Simulation summary

At the DFT-r2SCAN level, B8TiY3 (space group P6/mmm) shows a density of states within about 0.4 eV of the Fermi level of 0.283 states/eV per atom, a shear modulus (Hill average) of 166.9 GPa, a Young's modulus (Hill average) of 383.3 GPa, an elastic constant C11 of 408.9 GPa, an elastic constant C12 of 49.77 GPa and an elastic constant C13 of 91.52 GPa. According to DFT-PBEsol, YAg (space group Pm-3m) has a density of states within about 0.4 eV of the Fermi level of 0.826 states/eV per atom, a shear modulus (Hill average) of 29.68 GPa, a Young's modulus (Hill average) of 78.74 GPa, an elastic constant C11 of 102.5 GPa, an elastic constant C12 of 62.33 GPa and an elastic constant C44 of 38.53 GPa. As measured, YAg (Pm-3m) has a C11 of 102.4 GPa (300 K, experiment quoted from Morris et al. 2004), a C12 of 54 GPa (300 K, experiment quoted from Morris et al. 2004) and a C44 of 37.2 GPa (300 K, experiment quoted from Morris et al. 2004). According to DFT-PBEsol, SrZnPd4 (space group Cmmm) has a density of states within about 0.4 eV of the Fermi level of 0.502 states/eV per atom, a shear modulus (Hill average) of 48.04 GPa, a Young's modulus (Hill average) of 127.0 GPa, a highest zone-centre vibration of the computed cell of 242.0 cm⁻¹, a Poisson's ratio (Hill average) of 0.322 and a longitudinal speed of sound in a polycrystal of 4.508 km/s. At the SCAN level, VFe (space group Pm-3m) (remark: doubtful) shows a density of states within about 0.4 eV of the Fermi level of 0.910 states/eV per atom, a spin polarisation near the Fermi level of 9.70 % and a largest spin moment on one atom of 2.436 μB. Experimentally, VFe (Pm-3m) has an ordered moment of 0.9 μB (for Fe, ordered alloy, sublattice average, slight atomic disorder, neutron diffraction).